Calculated properties

FeGe₂LaPt [I4̄m2, #119] by PBE => density of states within about 0.2 eV of the Fermi level 0.924 states/eV per atom, spin polarisation near the Fermi level -39.48 %, largest spin moment on one atom 2.203 μB
KIn2CP [P4mm], -1.5% biaxial strain in the (110) plane by r2SCAN (remark: doubtful) => density of states within about 0.2 eV of the Fermi level 0.097 states/eV per atom
Ga3AsBi2 [Imm2], on the lattice of Ga3AsSb2 by PBE (remark: doubtful) => density of states within about 0.2 eV of the Fermi level 0.044 states/eV per atom
CdSnTe₂ [P6̄m2, #187] by r2SCAN => density of states within about 0.2 eV of the Fermi level 0.146 states/eV per atom
B2 TiPd [Pm-3m] by r2SCAN => density of states within about 0.2 eV of the Fermi level 1.399 states/eV per atom, mean Fermi velocity 3.821 10⁵ m/s
Co₃Mn [Cmmm, #65] by PBE => density of states within about 0.2 eV of the Fermi level 1.553 states/eV per atom, mean Fermi velocity 2.176 10⁵ m/s, spin polarisation near the Fermi level -28.71 %, largest spin moment on one atom 2.232 μB; vs experiment: Co0.75Mn0.25 (alloy, Fm-3m): ordered moment 0.6 μB (for Co, average moment)
MoSe₃TeTi, two-dimensional crystal by PBEsol => density of states within about 0.2 eV of the Fermi level 0.584 states/eV per atom
4H-metallic silver [P6₃/mmc, #194] by PBE => density of states within about 0.2 eV of the Fermi level 0.278 states/eV per atom, mean Fermi velocity 13.64 10⁵ m/s
WNbSe3Te [P3m1], +3% biaxial strain in the (0001) plane, other dimensions held by LDA => density of states within about 0.2 eV of the Fermi level 0.525 states/eV per atom
IPSn [P3m1, #156] by vdW-DF2 => density of states within about 0.2 eV of the Fermi level 0.245 states/eV per atom, mean Fermi velocity 2.898 10⁵ m/s
Ag₂NiSn [Fm3̄m, #225], under an applied pressure of 12 GPa by r2SCAN+rVV10 => density of states within about 0.2 eV of the Fermi level 0.414 states/eV per atom, mean Fermi velocity 7.925 10⁵ m/s
SeSnTe, two-dimensional crystal by PBE => density of states within about 0.2 eV of the Fermi level 0.377 states/eV per atom